Computed values

When La2Rh2Sn [P4/mbm] is calculated with r2SCAN, for the best-conducting or the mean polarisation (remark: above a zero of ε1 at 0.77 eV that is too damped to count), the lowest plasmon energy (best-conducting or mean polarization) is 12.70 eV.
We ran HSE06 on Cu2CdSnTe2Se2 [Fmm2] (temperature: 300) and found that its BTE-predicted c-direction phonon thermal conductivity κ_ph at room temperature in HSE06 is 3.58 W m-1 K-1.
When V5Ge3B [P63/mcm] is calculated with r2SCAN, the bulk modulus is 134 GPa.
We ran Boltzmann equation in r2SCAN on Ba3Zn2P4 [C2/m] (remark: without scattering by electrons) and found that its ratio of the largest to the smallest principal lattice thermal conductivity at room temperature calculated with r2SCAN is 1.44, its lowest directional κ_L at room temperature (r2SCAN) is 1.72 W m-1 K-1 and its average lattice thermal conductivity at room temperature from the Boltzmann transport equation with r2SCAN is 2.06 W m-1 K-1.
We ran r2SCAN on Tb4PdGa12 [#229] and found that its mean atomic volume is 19 Å3/atom.
We ran TASK on CsW(PO4)2 [#12] and found that its calculated E_gap is 0.3 eV.
When Os3Ge7 [Im-3m] is calculated with r2SCAN, the heat of formation is 0.0 eV atom⁻¹.
When Ba3Rh(CN)3 [#176] is calculated with r2SCAN, the bulk modulus is 52 GPa.
When LuPtIn [#189] is calculated with r2SCAN, the heat of formation is -1.1 eV atom⁻¹.
When HoY7O12 [I212121] is calculated with r2SCAN, the bulk modulus is 150 GPa.
We ran r2SCAN+rVV10 on CuIn3P2S2(001) [#115] (remark: may be polar) and found that its surface energy per unit area is 1.1 J/m².
Measurements on In0.5Ga0.5N (alloy, wurtzite, P63mc) find a band gap of 1.75 eV (film, 295 K, optical absorption). We ran HSE06 on ordered In0.5Ga0.5N [#26] and found that its calculated E_gap is 1.6 eV.
When Cs5Bi2 [Ibam] is calculated with r2SCAN, the magnetization M is 0.1 Bohr magnetons per atom.
We ran r2SCAN on LiGaSi2Se6(20-1) [#9] and found that its surface energy per unit area is 0.3 J/m².
We ran r2SCAN on Lu2CoAl3 [P63/mmc] and found that its shear elastic modulus is 73 GPa and its Young's modulus is 175 GPa.
In experiments on Zn (P63/mmc), the density is 7.14 g/cm³ (hexagonal close-packed). We ran vdW-DF-cx on hcp zinc metal and found that its ρ_calc is 7.59 g/cm3, its signed distance to the hull of all other phases (positive above) is -2 meV per atom and its D(E_F) is 0.19 per eV per atom.
We ran Boltzmann equation in PBEsol on chalcopyrite silver indium disulfide (temperature: 300) and found that its directionally averaged lattice thermal conductivity κ_l at room temperature from the phonon BTE with PBEsol force constants is 1.44 W m-1 K-1, its lowest directional κ_L at room temperature from the PBEsol phonon Boltzmann transport equation is 1.39 W m-1 K-1, its lattice thermal conductivity anisotropy κ_max/κ_min at room temperature (PBEsol, BTE) is 1.09, its average phonon linewidth-to-frequency ratio at room temperature from the Boltzmann transport equation with PBEsol is 2.41 % and its ratio of off-diagonal to total phonon thermal conductivity at room temperature in a PBEsol BTE calculation is 6.32 %.
We ran r2SCAN+rVV10 on CdAlBiTe(01-18) [#160] and found that its surface energy per unit area is 0.5 J/m².
We ran r2SCAN on VMo2O6 [#136] and found that its mean O 1s core-level shift due to screening is 0.30 eV.
We ran r2SCAN+rVV10 on CuGa3As2Se2 [P-4m2] and found that its lattice thermal conductivity κ_a at room temperature from r2SCAN BTE calculations is 13.01 W m-1 K-1, its lattice contribution to the thermal conductivity along b at room temperature (Boltzmann transport, r2SCAN meta-GGA) is 13.01 W m-1 K-1, its phonon thermal conductivity along the c axis at room temperature from r2SCAN Boltzmann transport calculations is 8.46 W m-1 K-1, its MFP below which phonons contribute 50% of κ_lat at room temperature (r²SCAN, BTE) is 141.6 nm, its isotopically pure average lattice thermal conductivity at room temperature (r2SCAN, BTE) is 11.66 W m-1 K-1 and its 4ph scattering rate Γ_4ph normalised by the total rate for heat-carrying modes at room temperature (BTE with r2SCAN force constants) is 11.7 %.
We ran r2SCAN on La2Pt4Ga3(101) [#64] and found that its surface energy per unit area is 1.1 J/m².
We ran r2SCAN+rVV10 on Sc3N2S [#164] and found that its magnetization M is 0.0 Bohr magnetons per atom.
When MgCdZn2Te4 [I-4] is calculated with r2SCAN+rVV10, the ρ_calc is 5.22 g/cm3, the signed distance to the hull of all other phases (positive above) is 10 meV per atom and the cohesive energy per atom is 2.71 eV atom⁻¹.
When ReNi2 [#71] is calculated with r2SCAN, from the Fermi surface, the average plasma frequency is 4.48 eV.
When the (111) surface of Na2HfTe3 [C2/m] is calculated with r2SCAN, the surface energy per unit area is 0.4 J/m².
When Cu2AlBSe4(103) [#82] is calculated with r2SCAN, the surface energy per unit area is 0.5 J/m².
We ran r2SCAN on Zr3InH2 [#40] and found that its bulk modulus is 102 GPa.
We ran r2SCAN, from the optical spectrum on Y3Zr2N4 [#12] and found that its Drude plasma frequency is 2.74 eV.
We ran r2SCAN, Reuss's bound at 300 K on GdAgSn [P63mc] and found that its r2SCAN Reuss-averaged bulk modulus at room temperature is 70.4 GPa.
We ran a photodiode's simulation (drift-diffusion, with HSE06's gap and carriers and r2SCAN's spectrum) on chalcopyrite magnesium silicon arsenide (remark: for evenly absorbed light, since the calculation absorbs none) and found that its photodiode f_3dB is 67.40 GHz and its saturation current density J_sat is 29238.3 A/cm².
We ran r2SCAN on LuMn3B2(11-20) [#191] and found that its surface energy per unit area is 2.3 J/m².
We ran r2SCAN on Fe11Co5 [#221] and found that its ρ_calc is 8.27 g/cm3, its signed distance to the hull of all other phases (positive above) is 10 meV per atom, its cohesive energy per atom is 4.83 eV atom⁻¹ and its D(E_F) is 0.42 per eV per atom.